Simulation summary

We ran DD-PBE0 on Ag2CdSiS4 (Pmn21) (+2.4% biaxial strain in the (010) plane, other dimensions held) and found that its computed direct band gap is 2.243 eV. In experiments on unstrained Ag2CdSiS4 (Pmn21), the band gap is 2.56 eV (powder, diffuse reflectance).
When Hg2Pb2Te7Zn3 (R3m, #160) is calculated with DFT-LDA, the computed direct band gap is 0.829 eV.
When BiCd2O6Sb (R-3, #148) is calculated with r2SCAN+D3(BJ), the computed direct band gap is 2.455 eV.
We ran evGW0@PBEsol on ordered MgS0.5Se0.5 (I-42d, #122) and found that its computed direct band gap is 4.567 eV.
When BaIn2P2 (R-3m, #166) is calculated with r2SCAN+D3(BJ), the computed direct band gap is 0.358 eV.
When ordered In0.6Al0.4As0.2Sb0.8 (R3m, #160) (external pressure of 1 GPa) is calculated with HSE12, the computed direct band gap is 0.596 eV.
When Ag2S3Si (P2_1/c, #14) is calculated with HSEsol+SOC, the computed direct band gap is 2.629 eV.
We ran r2SCAN meta-GGA on ordered Mg0.5Zn0.5BeS2 (P-42m, #111) and found that its computed direct band gap is 3.680 eV.
We ran HISS on BiMgO3 (R-3, #148) ((10-10) biaxial strain, ε = +2%) and found that its computed direct band gap is 2.925 eV, its strain energy per atom is 9.058 meV atom⁻¹ and its ⟨σ∥⟩ (tension positive) is 5.438 GPa.
We ran DFT-LDA on Rb2ZnCl2Br2 (I4/mmm) and found that its computed direct band gap is 2.718 eV.
When CaNa2S2 (P-3m1) is calculated with HSE06+D3(BJ), the computed direct band gap is 4.139 eV.
When Al2PSb (P-4m2) (-2% biaxial strain in the (110) plane) is calculated with HSE06 hybrid DFT, the computed direct band gap is 1.119 eV.
We ran PBE0 on S3SeSnZn2 (Cm, #8) and found that its computed direct band gap is 3.293 eV.
When MgAg2SiS4 (P-42m) is calculated with HSE06 hybrid DFT, the computed direct band gap is 2.745 eV.
We ran HISS+SOC on CsLiSe2Zn (I-4m2, #119) (constrained to the CsLiZnS2 lattice) and found that its computed direct band gap is 3.676 eV.
When AlF6LiRb2 (P-3m1, #164) ((11-20) biaxial strain, ε = -3%) is calculated with DFT-LDA, the computed direct band gap is 6.867 eV.
We ran r2SCAN meta-GGA on lead(II) sulfide (P2_1/m, #11) and found that its computed direct band gap is 1.243 eV. In the lab, PbS (rocksalt, Fm-3m) shows a smallest direct gap of 0.41 eV (300 K, direct).
When Mg8SeSTe6 (Pm) (+1% uniaxial strain along [010]) is calculated with HLE17, the computed direct band gap is 3.325 eV.
We ran HSE06 hybrid DFT on Al2AsIn4P5 (P3m1, #156) and found that its computed direct band gap is 1.523 eV and its mh* (harmonic average over directions) is 0.258 mₑ.
We ran HSE06 hybrid DFT on AsCa4ClSSe (I-4m2, #119) and found that its computed direct band gap is 2.273 eV.
When sodium thiophosphate (Pmn2_1, #31) is calculated with optB88-vdW, the computed direct band gap is 2.761 eV. As measured, Na3PS4 (P-421c) has a band gap of 4.05 eV (powder, UV-vis diffuse reflectance).
We ran DFT (PBEsol) on O8P2SrZr (C2/m, #12) (constrained to the BaZrP2O8 lattice) and found that its computed direct band gap is 4.139 eV.
When Ba3Se2Te (P-3m1, #164) (constrained to the Sr3Se2Te lattice) is calculated with DFT (PBEsol), the computed direct band gap is 1.332 eV.
We ran DFT (PBEsol) on C2SiZr (P6_3mc, #186) (-2.25% (0001) biaxial strain, out-of-plane dimension fixed) and found that its computed direct band gap is 0.769 eV.
When AsBiCa2K2 (P4mm, #99) ((001) biaxial strain, ε = +1.5%) is calculated with r2SCAN+D3(BJ)-ATM, the computed direct band gap is 1.547 eV.
We ran HISS on PbCdSnS3 (P3m1) (+1.5% biaxial strain in the (0001) plane, other dimensions held) and found that its computed direct band gap is 1.240 eV, its strain energy per atom is 3.697 meV atom⁻¹ and its ⟨σ∥⟩ (tension positive) is 1.736 GPa.
When ordered Si0.5Ge0.5 (Pmma, #51) ((010) biaxial strain, ε = +3%) is calculated with HSE06 hybrid DFT, the computed direct band gap is 0.944 eV.
When ordered In0.5Ga0.5P0.75As0.25 (P3m1, #156) is calculated with HSE06 hybrid DFT, the computed direct band gap is 1.204 eV.
When NaNbSe4Tl2 (I-42m, #121) is calculated with DD-RSH-CAM, the computed direct band gap is 2.663 eV.
We ran DFT (PBEsol) on Al3AsP2 (I-4m2, #119) ((001) biaxial strain, ε = +1.5%) and found that its computed direct band gap is 1.728 eV.
When GeTe3Y (P-31m, #162) is calculated with LDA+U, the computed direct band gap is 0.788 eV.
We ran HSE06 hybrid DFT on RbScTe2 (P6_3/mmc, #194) and found that its computed direct band gap is 2.308 eV.